DFT results

Mg$_{5}$ZnO$_{6}$ (space group R32, #155), neutral Mg vacancy defect (site 1 of 2), 48-atom simulation cell
functional: PBEsol
total spin moment m$_{s}$ of the cell: 0.000 μB
maximum local spin moment: 0.243 μB

Ba$_{3}$GaO$_{5}$ (space group I4/mcm, #140), neutral O vacancy defect (6-fold site), 36-atom simulation cell
functional: r2SCAN
mean radial displacement of the defect's first coordination shell (positive outward): 0.286 Å
largest atomic shift in the host crystal: 0.382 Å

Pd$_{8}$ZnIn$_{2}$ (space group C2/m, #12)
functional: r2SCAN
ΔE$_{f}$: -0.4 eV per atom

ScPtCu (space group I4mm, #107)
functional: WC
V/N: 16 Å³ per atom

tetracobalt nitride (Co$_{4}$N) (space group Pm-3m, #221)
functional: rMS-RPBEl
DOS within ~0.4 eV of E$_{F}$: 0.901 states/eV per atom
spin polarization near E$_{F}$: -72.81 %
maximum local spin moment: 2.047 μB
lab value: Co4N (Pm-3m): ordered moment = 1.48 μB (film, for Co, 300 K, XMCD)

ScCoAl$_{5}$ (space group P4/mmm, #123), Mn-on-Co substitution, 1 out of 4
functional: LDA
remark: doubtful: it includes the strain energy of another functional's geometry
substitutional energy: 1.3 eV

Si$_{2}$CGe(110) surface (space group Fmm2, #42), t$_{film}$ = 6.5 Å
functional: r2SCAN
calculated minimum direct energy gap: 0.353 eV

Ca3InO (space group Pm-3m), Cd substituting for Ca, 1 in 21
functional: r2SCAN
mean distance between the dopant and its 2 nearest neighbours: 2.837 Å
relative change in volume per atom: -0.440 %

CaAuInGa (space group C2/m, #12)
functional: SOGGA
DOS within ~0.2 eV of E$_{F}$: 0.318 states/eV per atom

Ca$_{5}$ZnIn$_{4}$, (110) thin film, approx. thickness 8 Å, Cd instead of the outermost In
functional: HSE06
calculated band gap: 0.0 eV

PtAu3 (space group R-3m), (11-20) surface, 5.7 Å film
functional: r2SCAN+SOC
remark: doubtful: it includes the strain energy of another functional's geometry
γ$_{surf}$: 1.4 J m⁻²

Ti6V6Mn2Cu (space group Fmmm)
functional: HSE06
calculated band gap: 0.0 eV

La$_{3}$Ga$_{4}$Cl (space group I4/mcm, #140), Ge-on-Ga substitution, 1 out of 16
functional: r2SCAN
DOS within ~0.4 eV of E$_{F}$: 0.355 states/eV per atom

BaCaSrFeO$_{6}$ (space group I-4, #82)
functional: r2SCAN
V/N: 14 Å³ per atom

Ru$_{3}$RhAl$_{8}$ (space group Immm, #71)
functional: PBEsol
remark: doubtful: it relaxed to a cell whose proportions differ from the given one's by over 8%
ΔE$_{f}$: -0.7 eV per atom

Ti$_{5}$Sn, (100) thin film, thickness t ≈ 8 Å
functional: BEEF-vdW
DOS within ~0.2 eV of E$_{F}$: 1.397 states/eV per atom

MgIr2In (space group Fm-3m), (110) surface, 4.5 Å film
functional: HISS
calculated band gap: 0.0 eV

ordered MoS$_{1.5}$Te$_{0.5}$ (space group Pmc2$_{1}$, #26), neutral Mo-on-Te antisite, 24-atom simulation cell
functional: optB86b-vdW
total spin moment m$_{s}$ of the cell: 2.001 μB
maximum local spin moment: 1.769 μB

TiNiSi$_{4}$ (space group C2/m, #12), neutral Si vacancy defect (next to 4 Ni and 6 Si), 36-atom simulation cell
functional: LDA
DOS within ~0.4 eV of E$_{F}$: 0.362 states/eV per atom

D022 vanadium trialuminide, Ag-on-vanadium substitution, 1 out of 9
functional: N12
DOS within ~0.4 eV of E$_{F}$: 0.360 states/eV per atom

Sr$_{3}$AsBi (space group Pmmn, #59)
functional: r2SCAN
reciprocal of the direction-averaged inverse hole effective mass: 0.811 mₑ

Ge2Bi2S5 (space group P-3m1)
functional: r2SCAN+rVV10
calculated band gap: 0.7 eV

Ti$_{3}$Al$_{7}$ (space group P-1, #2), In-on-Al substitution (site 3 of 4), 1 out of 21
functional: rev-vdW-DF2
DOS within ~0.4 eV of E$_{F}$: 0.471 states/eV per atom

In3GaTeS3 (space group Pm)
functional: HSE06
calculated widest band gap in the vicinity of the Fermi level: 1.826 eV
calculated HOMO-LUMO gap: 1.826 eV

Pt$_{8}$Sb (space group I4/mmm, #139), neutral Pt vacancy defect (next to 10 Pt and 2 Sb), 27-atom supercell, Sb-rich conditions
functional: PBEsol
defect formation enthalpy ΔH$_{f}$: 0.3 eV

Sr$_{8}$S$_{2}$TeSe$_{5}$ (space group Immm, #71)
functional: HSE06
average nearest-neighbor distance around Te (CN = 6): 3.231 Å

LaCo$_{4}$B$_{4}$(001) surface (space group P4$_{2}$/n, #86), t$_{film}$ = 5.6 Å
functional: WC
remark: doubtful: it includes the strain energy of another functional's geometry
γ$_{surf}$: 2.9 J m⁻²

Hf2Ni12P7 (space group P-6)
functional: AM05
DOS within ~0.4 eV of E$_{F}$: 0.485 states/eV per atom

ordered In$_{0.6}$Ga$_{0.4}$P(100) surface (space group I-4m2, #119), t$_{film}$ = 8.0 Å
functional: sX-LDA
conduction band minimum below the vacuum level: 4.1 eV

SrSc$_{4}$Zn$_{5}$ (space group P4/mmm, #123)
functional: PET-OMat-S (machine-learned potential)
frequency of the lowest Γ-point optical mode (negative values denote imaginary frequencies): 55.70 cm-1

Sc$_{4}$TiAl$_{3}$ (space group P4/mmm, #123), neutral Ti-on-Al antisite (site 1 of 3), 32-atom simulation cell
functional: HSE06
DOS within ~0.4 eV of E$_{F}$: 0.437 states/eV per atom
spin polarization near E$_{F}$: -18.50 %
total spin moment m$_{s}$ of the cell: 15.24 μB
maximum local spin moment: 2.038 μB

In$_{2}$HfSiO$_{7}$(010) surface (space group Cm, #8), t$_{film}$ = 13.2 Å
functional: HSE06
γ$_{surf}$: 1.0 J m⁻²